{"compound": "Tl2Pt2O7 pyrochlore", "system": "(110) surface", "method": "DFT-r2SCAN", "work function [eV]": 4.82}
{"compound": "Zr2Nb2C3As", "space_group": "No. 194", "method": "DFT-r2SCAN", "theoretical density [g/cc]": 7.28, "formation energy with respect to competing phases [meV per atom]": 49, "cohesive energy per atom [eV per atom]": 7.11, "electronic DOS g(EF) [per eV per atom]": 0.53}
{"compound": "Sc7ZrV7O28(CO4)", "space_group": "Fmm2", "method": "r2SCAN, harmonic", "r2SCAN frequency of the lowest optical mode at Γ (negative values denote imaginary frequencies) [1/cm]": 93, "frequency of the top phonon branch at Γ at the r2SCAN level, ignoring LO-TO splitting [1/cm]": 1017, "minimum r2SCAN phonon frequency at cell-doubling zone-boundary points (negative if imaginary) [1/cm]": 61, "frequency of the leading phonon instability in r²SCAN (negative, 0 if no mode is unstable) [1/cm]": 0, "maximum phonon wavenumber at the r2SCAN level [1/cm]": 1044, "first moment of the normalized r2SCAN phonon density of states [1/cm]": 419}
{"compound": "Cs8PdI6", "space_group": "No. 225", "method": "DFT-HSE06", "theoretical electronic band gap [eV]": 1.77}
{"compound": "Cu4Pd12S7", "space_group": "No. 217", "method": "DFT-r2SCAN", "bulk modulus K [GPa]": 137}
{"compound": "FER-type zeolite SiO2", "space_group": "No. 71", "method": "DFT-r2SCAN", "atomic volume [A^3/atom]": 18.8, "measured": "SiO2 (P3221): volume 12.58 Å³/atom (298 K, diffraction)"}
{"compound": "cryolite-type Na3CuF6", "space_group": "No. 14", "method": "r2SCAN+U", "theoretical smallest direct band-gap energy Eg,dir [eV]": 2.91}
{"compound": "Co5Al3", "space_group": "No. 139", "method": "DFT-r2SCAN", "theoretical electronic band gap [eV]": 0.00}
{"compound": "Bi3Al5O12", "space_group": "No. 230", "method": "DFT-r2SCAN", "remark": "with most of the surface rearranged", "mean surface energy of the equilibrium morphology [J/m²]": 1.23, "flatness of the Wulff construction": 1, "elongation of the equilibrium morphology": 1, "formation energy of a 5 nm nanoparticle [eV per atom]": -2.405}
{"compound": "K4O(SO4)", "space_group": "No. 36", "method": "r2SCAN+rVV10", "theoretical density [g/cc]": 2.36, "formation energy with respect to competing phases [meV per atom]": 46, "cohesive energy per atom [eV per atom]": 3.89}
{"compound": "TiP2", "space_group": "No. 140", "system": "(112) surface", "method": "DFT-r2SCAN", "E_surf [J/m²]": 1.27}
{"compound": "In2GaN3", "space_group": "No. 169", "system": "(11-20) surface", "method": "DFT-r2SCAN", "E_surf [J/m²]": 1.53}
{"compound": "RbGa4O(OH)3F8", "space_group": "No. 1", "system": "spin-unpolarized", "method": "DFT-r2SCAN", "theoretical density [g/cc]": 3.69}
{"compound": "Rb31Ga(BF4)2Br24Cl6", "space_group": "No. 160", "method": "r2SCAN+rVV10", "net spin moment [μB/atom]": 0.00}
{"compound": "Ba8V15TcO40(SeO3)8", "space_group": "Pm", "method": "DFT-r2SCAN", "remark": "the magnetic order is undecided", "max. atomic moment [μB]": 0.83, "magnetization [T]": 0.02}
{"compound": "Sr3P2H4", "space_group": "C2/m", "method": "r2SCAN+rVV10", "atomic volume [A^3/atom]": 19.4}